Computed values

TaZn$_{2}$N$_{3}$ [Cmc2$_{1}$], (100) surface plane, 4.9 Å film by HSE → ionization potential (IP) 5.98 eV
Mg2Cd4SeTe5 [Pmm2], neutral Mg vacancy (site 1 of 2), 24-atom cell by r²SCAN → average outward displacement of the defect's nearest neighbors -0.094 Å, greatest distance moved by any host atom 0.101 Å
CrCaO$_{3}$, (001)-oriented slab, about 8 Å thick by MVS (remark: not the ground state) → magnetic moment per atom 0.40 μ_B/atom
MnAsS4, Sn substituting for As in a sheet, 1 in 6 by r²SCAN → D(E) averaged from about 0.4 eV below to about 0.4 eV above E$_{F}$ 0.165 states/eV per atom, spin polarization ratio near the Fermi energy -2.49 %, total spin moment per cell 13.93 Bohr magnetons, highest spin moment of any atom 2.874 Bohr magnetons
zinc selenide (ZnSe) [Cm] by HSE → a 6.980 Å, lattice parameter b 12.09 Å, lattice parameter c 19.90 Å
WNbLiO$_{6}$ [P-42$_{1}$m], (100) surface plane, 9.4 Å film by GGA-PBEsol → surface energy per unit area 0.81 J/m^2
V$_{2}$Te [P4/nmm], bromine incorporated on the tellurium sublattice ($\mathrm{Br_{Te}}$), 1 in 8 by r²SCAN → D(E) averaged from about 0.4 eV below to about 0.4 eV above E$_{F}$ 0.777 states/eV per atom
Sc$_{3}$Y$_{5}$As$_{8}$ [R-3m], neutral yttrium on the scandium site ($\mathrm{Y_{Sc}}$), 32-atom cell, from the pure elements by PET-MAD-S 1.6 (machine-learned potential) → energy of formation -0.46 eV
ScY$_{3}$Ca$_{4}$Te$_{8}$ [R-3m] by r2SCAN+SOC → D(E) averaged from about 0.4 eV below to about 0.4 eV above E$_{F}$ 0.485 states/eV per atom
CaSrS$_{2}$O$_{8}$ [P-3m1], chlorine incorporated on the oxygen sublattice ($\mathrm{Cl_{O}}$) (1-fold site), 1 in 24 by r²SCAN → a 5.314 Å, lattice parameter c 7.475 Å, mean nearest-neighbor distance d$_{NN}$ of the dopant site 2.582 Å, lattice volume change on a per-atom basis 2.782 %
SnNi$_{2}$ [P6$_{3}$/mmc], (11-20) surface plane, 8.5 Å film by r²SCAN → workfunction 4.73 eV
Zr$_{5}$Ge$_{3}$ [Fmmm], neutral hydrogen in an interstitial position ($\mathrm{H_{i}}$), 32-atom cell, Ge-rich by r2SCAN+SOC → energy of formation -1.18 eV
Zn$_{2}$Ba$_{3}$P$_{4}$ [C2/m] by r²SCAN → atomic volume 25.9 Å³ per atom
MoWTa, (100)-oriented slab, about 13 Å thick, with Co for the outermost Mo by HSE → computed E$_{g}$ 0.00 eV
chalcopyrite-type zinc germanium phosphide, gold incorporated on the germanium sublattice ($\mathrm{Au_{Ge}}$), 1 in 8 by MS-B86bl → computed largest energy gap near the Fermi level 0.811 eV, computed highest occupied to lowest unoccupied eigenvalue gap 0.000 eV [experiment: undoped ZnGeP2 (I-42d): band gap 2.05 eV (experimental pseudodirect gap quoted from Landolt-Börnstein)]
WNi4 [I4/m] by GGA-PBEsol → D(E) averaged from about 0.4 eV below to about 0.4 eV above E$_{F}$ 1.006 states/eV per atom
epsilon-Fe2N-type ditungsten carbide, antimony incorporated on the tungsten sublattice ($\mathrm{Sb_{W}}$), 1 in 18 by r²SCAN → D(E) averaged from about 0.4 eV below to about 0.4 eV above E$_{F}$ 0.491 states/eV per atom
AuYbSb, (10-10)-oriented slab, about 8 Å thick, with Cu for the outermost Au by GGA-PBEsol (remark: 4f levels left out) → ionization potential (IP) 4.31 eV
Sn3O4 [P21/c], Se substituting for Sn (6-fold site), 1 in 12 by BEEF-vdW → computed largest energy gap near the Fermi level 1.770 eV, computed highest occupied to lowest unoccupied eigenvalue gap 1.770 eV [experiment: Sn3O4 (P21/c): band gap 2.61 eV (nanostructure, diffuse reflectance)]
Cs2BeO2 [C2/m] by HSE → formation energy from the elements -1.83 eV atom⁻¹
Si$_{2}$GeSn [Fmm2], (100) surface plane, 12.1 Å film, hydrogen-capped by HSE → computed E$_{g}$ 1.12 eV
Ga$_{5}$Mg [R32], neutral magnesium monovacancy ($\mathrm{V_{Mg}}$), 24-atom cell, Ga-rich by LDA (remark: doubtful: it includes the strain energy of another functional's geometry) → energy of formation 0.71 eV
SnSi$_{3}$C$_{2}$Ge$_{2}$ [P3m1] by r²SCAN → D(E) averaged from about 0.2 eV below to about 0.2 eV above E$_{F}$ 0.095 states/eV per atom
MoNb$_{3}$CN$_{2}$ [Immm], (010) surface plane, 10.9 Å film by HSE → workfunction 3.38 eV
Na2CrO4 [I-42m], (100) surface, 5.5 Å film by r2SCAN+rVV10 → ionization potential (IP) 6.62 eV
SnSi$_{5}$C$_{6}$ [C222], boron incorporated on the carbon sublattice ($\mathrm{B_{C}}$) (next to 4 Si), 1 in 12 by PBEsol+D3(BJ) (remark: doubtful: it includes the strain energy of another functional's geometry) → substitution energy 1.93 eV
NaMgSb [P4/nmm], Cd substituting for Na, 12.5% Cd by r²SCAN → a 4.642 Å, lattice parameter c 7.567 Å, ⟨d⟩ from the doped site to its 13 NNs 3.591 Å, lattice volume change on a per-atom basis -0.912 %
barium disilicide (BaSi$_{2}$) [P6/mmm], rubidium incorporated on the barium sublattice ($\mathrm{Rb_{Ba}}$), 1 in 12 by GGA-PBEsol → substitution energy 1.79 eV
RhPdZnGa [P4mm], (110) surface, 12.9 Å film by r²SCAN → surface energy per unit area 1.36 J/m^2
Sn$_{4}$Si$_{4}$CGe$_{7}$ [P1], antimony incorporated on the silicon sublattice ($\mathrm{Sb_{Si}}$) (site 4 of 4), 1 in 8 by PET-OMat-S (machine-learned potential) → substitution energy 0.57 eV
AlRhZrMg [F-43m], silicon incorporated on the aluminum sublattice ($\mathrm{Si_{Al}}$), 1 in 8 by SevenNet-0 (machine-learned potential) → substitution energy 0.39 eV
MnCa$_{2}$I$_{6}$, neutral manganese monovacancy ($\mathrm{V_{Mn}}$) in a sheet, 36-atom cell by r²SCAN → total spin moment per cell 13 Bohr magnetons, highest spin moment of any atom 4.511 Bohr magnetons